First-principles data

When tetragonal SiAl2 in #139 is calculated with PBEsol, the DOS near E_F (about ±0.4 eV) is 0.376 states/eV per atom.

We ran revPBE on trigonal Cd3S2Se(11-20) surface in #156 (8.5 Å film) and found that its EA is 4.09 eV.

We ran PBEsol on orthorhombic In2GaP2As(010) surface in #44 (6.1 Å film) and found that its EA is 4.51 eV.

We ran MACE-MPA-0 (machine-learned potential) on rhombohedral Zn2SnGeO6 in #146 and found that its average volume per atom is 11.1 Å^3/atom.

When a neutral nitrogen monovacancy (next to 5 Sc and 1 Y) in monoclinic YSc6AlN8 in #12 (32-atom cell, from the pure elements) is calculated with PBEsol (remark: doubtful: it includes the strain energy of another functional's geometry), the energy of formation is 3.58 eV.

When B11 ZrAg(001) surface in #129 (6.5 Å film) is calculated with LDA (remark: doubtful: it includes the strain energy of another functional's geometry), the E_surf is 2.72 J/m².

When cubic Sn4GeC3 in #215 is calculated with PBE, the average volume per atom is 19.3 Å^3/atom.

We ran PBEsol on Ag2NiSn in P4/nmm (remark: without LO-TO splitting) and found that its highest-frequency Γ mode without LO–TO splitting is 203 cm^-1.

We ran LDA on orthorhombic tantalum(V) nitride(001) surface (5.2 Å film) and found that its ionisation energy is 5.62 eV. In experiments on Ta3N5 (orthorhombic, Cmcm), the ionisation energy is 6.2 eV (nanostructure, UPS).

We ran HSE06 on monoclinic GeSiO4 in #5 and found that its theoretical maximum bandgap in the neighbourhood of the Fermi energy is 6.007 eV and its theoretical electronic gap between occupied and empty levels is 6.007 eV.

When the (11-20) surface of rosiaite (lead metaantimonate) (5.4 Å film) is calculated with PBE, the mean nearest-neighbour distance is 1.991 Å, the vertical distance between the film's topmost and bottommost nuclei is 4.240 Å and the smallest interatomic separation is 1.872 Å.

We ran LDA on a nanosheet of monoclinic InGa5Te5Se in #8 (2 layers) and found that its theoretical E_g (direct) is 1.128 eV.